Calculations on SrCu2O3 (Cmmm) with r²SCAN yield a volume of 13.2 Å3/atom. Calculations on SrRuNbO6 (#162) with r²SCAN yield a volume of 14.1 Å3/atom. Calculations on PaRh6As4 (#187) with r²SCAN yield a volume of 15.7 Å3/atom. With r²SCAN+rVV10, we obtain for K4MnSCl4 (#156) a volume of 27.8 Å3/atom. With r²SCAN+U, we obtain for AlCrO3 (#12) a volume of 10.1 Å3/atom. With r²SCAN+rVV10, we obtain for ScHBr2 (#194) a volume of 19.3 Å3/atom. With r²SCAN, we obtain for CsK2As7 (P21) a volume of 35.4 Å3/atom. Calculations on Na2PdCl6 (#148) with r²SCAN+rVV10 yield a volume of 22.9 Å3/atom. With r²SCAN, we obtain for Heusler Ni2NbGa (#225) a volume of 13.1 Å3/atom. Calculations on Ti2MoAl (#139) with r²SCAN yield a volume of 15.9 Å3/atom. Calculations on PuGa2Al2 (#139) with GGA-PBE yield a volume of 19.3 Å3/atom. With r²SCAN+rVV10, we obtain for LiVMoO6 (#8) a volume of 11.4 Å3/atom. With r²SCAN, we obtain for Sc4OsCl5 (C2/m) a volume of 23.3 Å3/atom. With r²SCAN, we obtain for Cs2PoO3 (#173) a volume of 27.1 Å3/atom. Calculations on La2Pt4Bi (#123) with GGA-PBE yield a volume of 23.4 Å3/atom. With r²SCAN, we obtain for NiIr5Si4 (P3m1) a volume of 13.8 Å3/atom. Calculations on Ni3Bi2S2 (R-3m) with r²SCAN yield a volume of 21.4 Å3/atom. Experiment gives Ni3Bi2S2 (C2/m) a volume of 18.28 Å³/atom (diffraction). With r²SCAN+rVV10, we obtain for Bi4Te3Se3 (P-3m1) a volume of 32.6 Å3/atom. Calculations on Tl3PS4 (#4) (no spin) with r²SCAN+rVV10 yield a volume of 26.9 Å3/atom. In experiments on Tl3PS4 (Pnma), the volume is 26.53 Å³/atom (diffraction). Calculations on HfB4 (P4/mbm) with GGA-PBE yield a volume of 9.3 Å3/atom. Calculations on MgBe4CdAs4 (#160) with HSE yield a volume of 16.5 Å3/atom. Calculations on Ni5V2O12 (#2) with r²SCAN+rVV10 yield a volume of 10.3 Å3/atom. Calculations on Na2PdH3 (#65) with HSE yield a volume of 14.7 Å3/atom. With GGA-PBE, we obtain for LaBO3 (#167) a volume of 14.2 Å3/atom. In experiments on LaBO3 (Pnma), the volume is 12.39 Å³/atom (296 K, diffraction). Calculations on NiAl2GeO6 (R3) with r²SCAN yield a volume of 9.0 Å3/atom. With r²SCAN+rVV10, we obtain for CuCl2 (#14) a volume of 20.5 Å3/atom. In the lab, CuCl2 (C2/m) shows a volume of 21.92 Å³/atom (diffraction). Calculations on TlAg3O3 (#214) with r²SCAN yield a volume of 19.9 Å3/atom. With r²SCAN+rVV10, we obtain for Cs3Au3P2 (#63) a volume of 32.1 Å3/atom. With r²SCAN, we obtain for C1b MnAuSb a volume of 22.0 Å3/atom. When it is measured, the volume is 21.58 Å³/atom (diffraction). With HSE06+D3, we obtain for LuBi3O4Se2 (#99) a volume of 17.2 Å3/atom. With r²SCAN+U, we obtain for Ca2SnVO6 (P21/c) a volume of 11.6 Å3/atom. Calculations on CsCuO (#123) with r²SCAN yield a volume of 23.7 Å3/atom. As measured, CsCuO (Ama2) has a volume of 25.60 Å³/atom (diffraction).